DFT results

[PET-OMat-S (machine-learned potential)] NiCu4Ag2In2 (C2/m): minimum optical phonon frequency ω_min at the Γ point (imaginary modes negative) = 56.14 cm-1
[PBEsol+U] Cs2BaZn2S4 (C2/m), on the lattice of Cs2BaZn2Se4: calculated bandgap energy = 2.11 eV
[r²SCAN] anti-CdI2-type ditantalum carbide: optical constant n at 589 nm = 3.567, optical constant n at 193 nm = 2.119
[DSH] WS2 (tungsten disulphide) (P-6m2), at 2 GPa: calculated minimum vertical band gap = 2.453 eV [expt.: WS2 (P63/mmc) at ambient pressure: smallest direct gap 2.0 eV (300 K, A exciton transition energy, exciton binding not added)]
[BEEF-vdW] BaSr3O3 (Imm2), -1% biaxial strain in the (001) plane: calculated bandgap energy = 0.40 eV
[r2SCAN+D3(BJ)] HfSeTe (Immm), at 4.5 GPa: volume = 31.1 Å3/atom
[revPBE0] Hg3Zn5S6Te2 (P3m1), +0.5% uniaxial strain along [0001]: calculated minimum vertical band gap = 1.264 eV, strain energy = 0.178 meV/atom, uniaxial stress (tension positive) = 0.464 GPa
[HSE06+D3] Se2S (P21), at 4 GPa (remark: doubtful): electron effective mass = 0.31 m₀
[PET-OMat-S (machine-learned potential)] Ga4Sb3N (Pm-3m): arithmetic mean of the Voigt and Reuss shear moduli = 12.06 GPa, isotropic Young's modulus in the Voigt–Reuss–Hill (VRH) scheme = 33.51 GPa, elastic constant C11 = 116.0 GPa, elastic constant C12 = 17.29 GPa, elastic constant C44 = 1.97 GPa, polycrystalline Poisson's ratio ν (Hill average) = 0.389
[HSE06] MgZn3S3Te (P3m1), +4.5% shear strain between [0001] and [1-100]: calculated bandgap energy = 1.33 eV
[MACE-MPA-0 (machine-learned potential)] Co3Pt2PdNi2 (Pmmm): volume = 12.9 Å3/atom
[PBEsol] Ga6AsSb5 (Pmm2): volume = 27.6 Å3/atom
[r2SCAN+rVV10] NbWSn2Te8 (Pmm2): mass density = 7.278 g/cm³, average nearest-neighbor distance ⟨dNN⟩ = 2.886 Å, lattice parameter along the a axis = 3.714 Å, length of lattice vector b = 14.85 Å, unit-cell edge length c = 6.350 Å, ⟨d⟩ from the Sn site to its 6 NNs = 3.025 Å
[optPBE-vdW] V2Cr2Al5 (Immm): electronic density of states near the Fermi level (within about 0.2 eV) = 0.744 states/eV per atom, spin polarization ratio near the Fermi energy = -2.38 %, maximum atom-resolved spin moment = 1.088 μ_B
[PBEsol] In2CN2O2 (P63/mmc): calculated minimum vertical band gap = 2.129 eV
[PET-OMat-S (machine-learned potential)] Nb2MoIr3Co6 (Pmmm), -2.4% biaxial strain in the (001) plane: strain energy = 19.37 meV/atom, average in-plane stress (σxx + σyy)/2 (tensile > 0) = -10.55 GPa
[DSH] Fr2NiF6 (Fm-3m), +1.5% biaxial strain in the (001) plane, other dimensions held: calculated minimum vertical band gap = 8.377 eV
[r2SCAN+SOC] Hf5ZrC2P2 (Amm2), +1.5% biaxial strain in the (100) plane: electronic density of states near the Fermi level (within about 0.2 eV) = 0.358 states/eV per atom
[HSE06] Y4InGaN2 (P-6m2): volume = 20.4 Å3/atom
[r2SCAN+D3(BJ)] LuSe5 (Cmcm), at 4.5 GPa: electronic density of states near the Fermi level (within about 0.4 eV) = 0.402 states/eV per atom
[HSE06] CsPbI3 (Cmcm): lattice parameter along the a axis = 4.790 Å, length of lattice vector b = 16.20 Å, unit-cell edge length c = 12.30 Å, mass density = 5.014 g/cm³, average nearest-neighbor distance ⟨dNN⟩ = 3.370 Å
[PBEsol] Au3TaS3Te (R3m): elastic constant C13 = 27.59 GPa, elastic constant C33 = 48.58 GPa, elastic constant C44 = 24.01 GPa, polycrystalline Poisson's ratio ν (Hill average) = 0.276, aggregate compressional wave velocity VP = 2.859 km/s, transverse wave speed cT in a polycrystalline solid = 1.590 km/s
[HSE06+D3] orthorhombic silicon(IV) sulfide, -1% uniaxial strain along [001]: lattice parameter along the a axis = 5.555 Å, length of lattice vector b = 10.20 Å, unit-cell edge length c = 5.479 Å, mass density = 1.972 g/cm³, average nearest-neighbor distance ⟨dNN⟩ = 2.122 Å, shortest bond length from S to its first coordination sphere = 2.122 Å [expt.: SiS2 (Ibam): a = 5.564 Å (structure determination, on the paper's own axes); unstrained SiS2 (orthorhombic, Ibam): density 2.02 g/cm³]
[WC] hexagonal titanium diboride: electronic density of states near the Fermi level (within about 0.2 eV) = 0.135 states/eV per atom